{"compound": "RbCaRuCl6", "space_group": "P312", "method": "r2SCAN+rVV10 shifted to the HSE06 gap", "refractive index n (λ → ∞)": 1.73, "ion-clamped dielectric constant": 2.99, "index of refraction at 589 nm": 1.78, "Δn (long-wavelength limit)": 0.028, "Δn at 589 nm": 0.062, "photon energy at which the direct absorption coefficient reaches 1 μm⁻¹ [eV]": 2.27}
{"compound": "OsRb2F8", "space_group": "Imm2, #44", "method": "r2SCAN shifted to the HSE06 gap + spin-orbit coupling", "refractive index n (λ → ∞)": 1.56, "ion-clamped dielectric constant": 2.44, "index of refraction at 589 nm": 1.58, "Δn (long-wavelength limit)": 0.040, "Δn at 589 nm": 0.042, "Abbe's number": 46}
{"compound": "WTaRbO6", "space_group": "Ima2, #46", "method": "r2SCAN shifted to the HSE06 gap", "refractive index n (λ → ∞)": 2.03, "ion-clamped dielectric constant": 4.11, "index of refraction at 589 nm": 2.09, "Δn (long-wavelength limit)": 0.063, "Δn at 589 nm": 0.074, "Abbe's number": 23}
{"compound": "Zr2La2O7", "space_group": "Fd-3m, #227", "method": "r2SCAN shifted to the HSE06 gap", "refractive index n (λ → ∞)": 2.03, "ion-clamped dielectric constant": 4.13, "index of refraction at 589 nm": 2.07, "Abbe's number": 40, "photon energy at which the direct absorption coefficient reaches 1 μm⁻¹ [eV]": 5.83, "calculated excess of the optical onset over the energy gap [eV]": 0.22}
{"compound": "Yb2SrSbBr3", "space_group": "P4/mmm, #123", "method": "r2SCAN+rVV10 shifted to the HSE06 gap", "refractive index n (λ → ∞)": 2.41, "ion-clamped dielectric constant": 5.82, "index of refraction at 589 nm": 2.40, "Δn (long-wavelength limit)": 0.230, "Δn at 589 nm": 0.064, "photon energy at which the direct absorption coefficient reaches 1 μm⁻¹ [eV]": 1.72}
{"compound": "SbTeI", "space_group": "C2/m", "method": "r2SCAN+rVV10 shifted to the HSE06 gap", "refractive index n (λ → ∞)": 3.42, "ion-clamped dielectric constant": 11.7, "index of refraction at 589 nm": 4.48, "Δn (long-wavelength limit)": 0.598, "Δn at 589 nm": 1.545, "photon energy at which the direct absorption coefficient reaches 1 μm⁻¹ [eV]": 1.67}
{"compound": "Tl3BiSc2Se6", "space_group": "C2/m", "method": "r2SCAN+rVV10 shifted to the HSE06 gap", "refractive index n (λ → ∞)": 3.22, "ion-clamped dielectric constant": 10.3, "index of refraction at 589 nm": 3.92, "Δn (long-wavelength limit)": 0.105, "Δn at 589 nm": 0.191, "photon energy at which the direct absorption coefficient reaches 1 μm⁻¹ [eV]": 2.03}
{"compound": "Zn4(C2O4)(PO4)2·2H2O", "space_group": "P21/c", "method": "r2SCAN+rVV10 shifted to the HSE06 gap", "refractive index n (λ → ∞)": 1.67, "ion-clamped dielectric constant": 2.78, "index of refraction at 589 nm": 1.68, "Δn (long-wavelength limit)": 0.082, "Δn at 589 nm": 0.087, "Abbe's number": 65}
{"compound": "AcB2O4Br", "space_group": "P-1, #2", "method": "r2SCAN shifted to the HSE06 gap", "refractive index n (λ → ∞)": 1.81, "ion-clamped dielectric constant": 3.26, "index of refraction at 589 nm": 1.83, "Δn (long-wavelength limit)": 0.029, "Δn at 589 nm": 0.029, "Abbe's number": 48}
{"compound": "HgTl2GeTe4", "space_group": "I-42m, #121", "method": "r2SCAN+rVV10 shifted to the HSE06 gap", "refractive index n (λ → ∞)": 3.70, "ion-clamped dielectric constant": 13.7, "index of refraction at 589 nm": 4.01, "Δn (long-wavelength limit)": 0.171, "Δn at 589 nm": 0.863, "photon energy at which the direct absorption coefficient reaches 1 μm⁻¹ [eV]": 0.88}
{"compound": "Ba2HfSnO6", "space_group": "Fm-3m", "method": "r2SCAN shifted to the HSE06 gap", "refractive index n (λ → ∞)": 1.99, "ion-clamped dielectric constant": 3.94, "index of refraction at 589 nm": 2.02, "Abbe's number": 45, "photon energy at which the direct absorption coefficient reaches 1 μm⁻¹ [eV]": 6.21, "calculated excess of the optical onset over the energy gap [eV]": 0.38}
{"compound": "TiAlMg30O32", "space_group": "P4/mmm, #123", "method": "r2SCAN+U shifted to the HSE06 gap", "refractive index n (λ → ∞)": 1.74, "ion-clamped dielectric constant": 3.04, "index of refraction at 589 nm": 1.77, "Δn (long-wavelength limit)": 0.003, "Δn at 589 nm": 0.004, "photon energy at which the direct absorption coefficient reaches 1 μm⁻¹ [eV]": 3.76}
{"compound": "K2B2S5", "space_group": "Pnma, #62", "method": "r2SCAN+rVV10 shifted to the HSE06 gap", "refractive index n (λ → ∞)": 1.94, "ion-clamped dielectric constant": 3.77, "index of refraction at 589 nm": 2.01, "Δn (long-wavelength limit)": 0.421, "Δn at 589 nm": 0.482, "Abbe's number": 19}
{"compound": "RbPbGaF6", "space_group": "P312", "method": "r2SCAN shifted to the HSE06 gap", "refractive index n (λ → ∞)": 1.50, "ion-clamped dielectric constant": 2.24, "index of refraction at 589 nm": 1.51, "Δn (long-wavelength limit)": 0.035, "Δn at 589 nm": 0.035, "Abbe's number": 47}
{"compound": "Rh3SBr7", "space_group": "P3m1, #156", "method": "r2SCAN+rVV10 shifted to the HSE06 gap", "refractive index n (λ → ∞)": 2.68, "ion-clamped dielectric constant": 7.18, "index of refraction at 589 nm": 3.15, "Δn (long-wavelength limit)": 0.257, "Δn at 589 nm": 0.317, "photon energy at which the direct absorption coefficient reaches 1 μm⁻¹ [eV]": 2.23}
{"compound": "NpBaF6", "space_group": "Fm-3m, #225", "method": "r2SCAN shifted to the HSE06 gap", "refractive index n (λ → ∞)": 1.36, "ion-clamped dielectric constant": 1.85, "index of refraction at 589 nm": 1.37, "Abbe's number": 76, "photon energy at which the direct absorption coefficient reaches 1 μm⁻¹ [eV]": 8.01, "calculated excess of the optical onset over the energy gap [eV]": 3.76}
{"compound": "NaBa2NpO6", "space_group": "C2/m", "method": "r2SCAN shifted to the HSE06 gap", "refractive index n (λ → ∞)": 1.98, "ion-clamped dielectric constant": 3.94, "index of refraction at 589 nm": 2.04, "Δn (long-wavelength limit)": 0.021, "Δn at 589 nm": 0.022, "Abbe's number": 24}
{"compound": "CeLi2Na2O4", "space_group": "C2/m, #12", "method": "r2SCAN shifted to the HSE06 gap", "refractive index n (λ → ∞)": 1.76, "ion-clamped dielectric constant": 3.11, "index of refraction at 589 nm": 1.80, "Δn (long-wavelength limit)": 0.133, "Δn at 589 nm": 0.147, "Abbe's number": 29}
{"compound": "NbOCl2", "space_group": "C2/m, #12", "method": "r2SCAN+rVV10 shifted to the HSE06 gap", "refractive index n (λ → ∞)": 2.32, "ion-clamped dielectric constant": 5.36, "index of refraction at 589 nm": 2.47, "Δn (long-wavelength limit)": 0.470, "Δn at 589 nm": 0.687, "photon energy at which the direct absorption coefficient reaches 1 μm⁻¹ [eV]": 2.00}
{"compound": "SnMg2Cl6", "space_group": "P-31m, #162", "method": "r2SCAN+rVV10 shifted to the HSE06 gap", "refractive index n (λ → ∞)": 1.91, "ion-clamped dielectric constant": 3.64, "index of refraction at 589 nm": 1.96, "Δn (long-wavelength limit)": 0.003, "Δn at 589 nm": 0.004, "Abbe's number": 22}
{"compound": "C10H12MnO4P", "space_group": "P-1, #2", "method": "r2SCAN+rVV10 shifted to the HSE06 gap", "refractive index n (λ → ∞)": 1.82, "ion-clamped dielectric constant": 3.33, "index of refraction at 589 nm": 1.87, "Δn (long-wavelength limit)": 0.047, "Δn at 589 nm": 0.052, "Abbe's number": 27}
{"compound": "GaAgTe2", "space_group": "P2_1/c, #14", "method": "r2SCAN+rVV10 shifted to the HSE06 gap", "refractive index n (λ → ∞)": 3.11, "ion-clamped dielectric constant": 9.70, "index of refraction at 589 nm": 3.72, "Δn (long-wavelength limit)": 0.246, "Δn at 589 nm": 0.634, "photon energy at which the direct absorption coefficient reaches 1 μm⁻¹ [eV]": 1.44, "observed": "GaAgTe2 (I-42d): refractive index 3 (infrared refractive index), size of the birefringence 0.017 (at 15000 nm); GaAgTe2 (chalcopyrite, I-42d): electronic permittivity 11 (along c)"}
{"compound": "Ti5Sr4RaO15", "space_group": "P4/mmm, #123", "method": "r2SCAN shifted to the HSE06 gap", "refractive index n (λ → ∞)": 2.25, "ion-clamped dielectric constant": 5.08, "index of refraction at 589 nm": 2.35, "Δn (long-wavelength limit)": 0.003, "Δn at 589 nm": 0.004, "Abbe's number": 17}
{"compound": "NaHSe2", "space_group": "P1, #1", "method": "r2SCAN shifted to the HSE06 gap", "refractive index n (λ → ∞)": 2.31, "ion-clamped dielectric constant": 5.32, "index of refraction at 589 nm": 3.11, "Δn (long-wavelength limit)": 0.682, "Δn at 589 nm": 2.197, "photon energy at which the direct absorption coefficient reaches 1 μm⁻¹ [eV]": 2.12}